Simulation summary

r2SCAN meta-GGA predicts that Mg3ZnS4 (R-3m) has a volume of 17 Å³ per atom. MS0 predicts that Y2ZnIn (P4/mmm) (-1.2% uniaxial strain parallel to [001]) has a volume of 24 Å³ per atom. rVV10 predicts that B2Cl3I3 (P-6) has a volume of 33 Å³ per atom. MACE-MPA-0 (machine-learned potential) predicts that MgCN2 (R-3m) (+2% equibiaxial strain in (0001)) has a volume of 12 Å³ per atom. DFT (PBEsol) gives Cu3Ir4Ge2 (P-3m1) a volume of 13 Å³ per atom. HSE06 hybrid DFT predicts that SrPt2GeAl (I-4m2) has a volume of 20 Å³ per atom. r2SCAN meta-GGA gives HgIn2PbBr4 (C2/m) a volume of 33 Å³ per atom. r2SCAN meta-GGA gives TiMo3 (Immm) a volume of 16 Å³ per atom. DFT-LDA predicts that LaRhSi3 (I4mm) has a volume of 17 Å³ per atom. DFT (PBEsol) predicts that Fe6Ni3SiGe2 (Imm2) has a volume of 11 Å³ per atom. SevenNet-l3i5+D3(BJ) (machine-learned potential) gives Zn2HgO3 (C2/m) a volume of 12 Å³ per atom. SCAN+rVV10 gives InGa2B2Sb5 (R3m) a volume of 25 Å³ per atom. HSE06 hybrid DFT gives Ba2IrCu (R3m) (+1.5% equibiaxial strain in (0001)) a volume of 37 Å³ per atom. r2SCAN meta-GGA predicts that BaPdTe (F-43m) has a volume of 30 Å³ per atom. rVV10 gives gray Se (+1% uniaxial strain parallel to [0001]) a volume of 27 Å³ per atom. When unstrained Se (P3121) is measured, the volume is 27.26 Å³/atom (diffraction). OFR2 gives Ag2Au2SnSb (P4mm) a volume of 20 Å³ per atom. r2SCAN meta-GGA gives CaZnMg2O4 (Pmm2) a volume of 11 Å³ per atom. DFT (PBEsol) gives BiSb5WO12 (P1) a volume of 15 Å³ per atom. HSE06 hybrid DFT gives BaMgAu2In2 (P-3m1) a volume of 26 Å³ per atom. SevenNet-l3i5 (machine-learned potential) predicts that Sn3NO4F3 (R3) has a volume of 19 Å³ per atom. HSE06 hybrid DFT gives YLu3B4 (Cm) a volume of 17 Å³ per atom. r2SCAN meta-GGA gives Si2SnGe (Cc) (+1% uniaxial strain along [001]) a volume of 24 Å³ per atom. HSE06 hybrid DFT gives CuNiSn (P42/mmc) a volume of 16 Å³ per atom. r2SCAN+SOC predicts that W2B (I4/mcm) has a volume of 12 Å³ per atom. Experimentally, W2B (I4/mcm) has a volume of 12.26 Å³/atom (diffraction).